We ran HSE06 on CsIrTe₂ [R3̄m] (uniaxially strained by +1.5% along [0001]) and found that its calculated smallest direct gap is 1.639 eV.
We ran HSE06 on Cd4Zn2SeS3Te2 [C2] (-3% biaxial strain in the (001) plane) and found that its calculated smallest direct gap is 1.547 eV, its energy relative to the unstrained cell is 9.352 meV/atom and its mean in-plane stress, positive in tension is -1.898 GPa.
We ran DD-RSH-CAM+SOC on CdTe (+1.6% axial strain along [110] at fixed cross-section) and found that its calculated smallest direct gap is 1.415 eV. Experiment gives unstrained CdTe (cubic, F-43m) a band gap of 1.45 eV.
When Cu₂GeSe₃ [Imm2] (same cell size and shape as Cu₂GeS₃) is calculated with HSE06 (remark: doubtful), the calculated smallest direct gap is 0.498 eV. Measurements on unstrained Cu2GeSe3 (Cc) find a band gap of 0.81 eV (300 K, optical absorption edge).